DFT results

Calculations on CoPdAu2In [P3m1] (-2% uniaxial strain along [0001]) with HISS yield a volume per atom of 18.3 Å^3/atom.
With DFT (PBEsol), we obtain for CoNi5 [P-62m] ((0001) in-plane biaxial strain of -2%) a volume per atom of 10.1 Å^3/atom.
With DFT (PBEsol), we obtain for Si13C [I-4m2] a volume per atom of 18.4 Å^3/atom.
Calculations on In2Pd3 [P-3m1] with HSE06 hybrid DFT yield a volume per atom of 19.1 Å^3/atom.
Calculations on CoNi2Se4 [C2/m] ((010) in-plane biaxial strain of -0.5%) with r2SCAN meta-GGA yield a volume per atom of 16.2 Å^3/atom.
Calculations on CoHf3Sb2Zr3 [P-62m] with PET-OMat-S (machine-learned potential) yield a volume per atom of 21.1 Å^3/atom.
With DFT (PBEsol), we obtain for C24H56BiI9N4 [P-1] ([010] axis strained uniaxially by +1.5%) a volume per atom of 12.6 Å^3/atom. In the lab, unstrained C24H56BiI9N4 (P-1) shows a volume of 12.49 Å³/atom (290 K, diffraction).
With r2SCAN meta-GGA, we obtain for InPSTe2 [Imm2] a volume per atom of 28.0 Å^3/atom.
With OFR2, we obtain for SeSnZn [P3m1] a volume per atom of 21.9 Å^3/atom.
Calculations on Al2As3Ga4P3 [Pm] ([100] axis strained uniaxially by +3.6%) with DFT (PBEsol) yield a volume per atom of 21.9 Å^3/atom.
With MS0, we obtain for OSbTe [I4/mmm] a volume per atom of 21.9 Å^3/atom.
With r2SCAN meta-GGA, we obtain for CuPS3 [P42/mnm] (at a pressure of 4 GPa) a volume per atom of 18.8 Å^3/atom.